Within DFT (PBEsol), NaScO2 (I-42d) is found to have a low-frequency dielectric constant of 7.
Within MACE-MPA-0 (machine-learned potential), KMg4Sb3 (P4/mmm) (2 GPa) is found to have an average volume per atom of 29 Å³/atom.
Within SCAN+rVV10, Ti2CN4 (P-3m1) is found to have a conduction-band effective mass of 1.11 m_0.
NiO (P42/mmc) was studied in r²SCAN+rVV10, where its average volume per atom equals 10 Å³/atom. In the lab, NiO (Fm-3m) shows a volume of 9.12 Å³/atom (diffraction).
Within DFT (r2SCAN), RuSi4P4 (P1) is found to have a ΔE_f of -0.4 eV atom⁻¹.
LaPd3Si (P4mm) was studied in MACE-MPA-0 (machine-learned potential), where its average volume per atom equals 19 Å³/atom.
Pd7Cd (Fm-3m) was studied in DFT (PBEsol), where its polycrystalline Poisson's ratio ν (Hill average) equals 0.370, its v_L (polycrystal) equals 4.647 km s⁻¹, its polycrystalline shear wave velocity equals 2.108 km s⁻¹ and its elastic Debye temperature θ_D equals 287.1 K.
Within r²SCAN+D3(BJ), Ge4S2Se5Te (P3m1) is found to have a calculated electronic band gap of 0.0 eV.
Within rev-vdW-DF2, Hf2PdAl3 (R-3m) is found to have a compression modulus of 135 GPa.
Within DFT (PBEsol), Sr6Ag3AlSn2 (C2) (uniaxial strain ε = +2% along [001]) is found to have an average volume per atom of 32 Å³/atom.
wurtz-stannite Ag2CdSiS4 was studied in DFT (LDA), where its m_h* (harmonic average over directions) equals 0.877 m_0.
Within hybrid DFT (HSE06), Ge5S2SeTe2 (C2/m) (remark: doubtful) is found to have a conduction-band effective mass of 0.14 m_0.